How well do first-principles methods describe AuSe (C2/m)?

Band gap: measured: 0.6 eV (α, bulk); 0.7 eV (β, bulk) | calculated: vdW-DF2 0.09 eV; DFT-HSE06 0.98 eV; rev-vdW-DF2 0.00 eV; DFT (LDA) 0.00 eV; rVV10 0.00 eV; SCAN 0.30 eV; PBE0 1.56 eV; HSE06 with spin-orbit coupling 0.47 eV; HSEsol 0.32 eV; DFT-PBE 0.37 eV; DFT-r2SCAN 0.19 eV; DFT-PBEsol 0.00 eV; vdW-DF3-opt2 0.00 eV; r²SCAN+D4 0.05 eV
Formation energy: measured: -7.95 kJ/mol, or -0.0412 eV/atom (formation enthalpy, powder, 298.15 K, Knudsen effusion vapour pressure); -8.361 kJ/mol, or -0.04333 eV/atom (formation enthalpy, powder, 298.15 K, EMF of solid-state galvanic cells) | calculated: DFT-r2SCAN -0.13 eV/atom; r²SCAN-L -0.122 eV/atom; HSEsol -0.091 eV/atom; HSE06, corrected for spin-orbit coupling -0.124 eV/atom; DFT-HSE06 -0.129 eV/atom; PBE0 -0.132 eV/atom; DFT (LDA) -0.041 eV/atom; optB88-vdW -0.079 eV/atom; BEEF-vdW, with its ensemble's spread -0.102 eV/atom; revPBE+D3 -0.014 eV/atom; DFT-PBE -0.118 eV/atom; PBE+D3 -0.043 eV/atom; DFT-PBEsol -0.053 eV/atom; r²SCAN+D4 -0.108 eV/atom
Volume: measured: 23.02 Å³/atom (diffraction) | calculated: PET-OMat (a learned potential that was trained on PBE), at its own relaxed structure and not DFT's 31.72 Å³/atom; PBE0 27.7 Å³/atom; DFT-PBE 28.3 Å³/atom; vdW-DF3-opt2 22.96 Å³/atom; LAK 27.34 Å³/atom; DFT-r2SCAN 25.05 Å³/atom; DFT-HSE06 28.05 Å³/atom; optB88-vdW 24.14 Å³/atom; SCAN 24.72 Å³/atom; r²SCAN+D3 23.56 Å³/atom; BEEF-vdW 27.04 Å³/atom; rev-vdW-DF2 23.37 Å³/atom; DFT-PBEsol 22.22 Å³/atom; DFT (LDA) 21.01 Å³/atom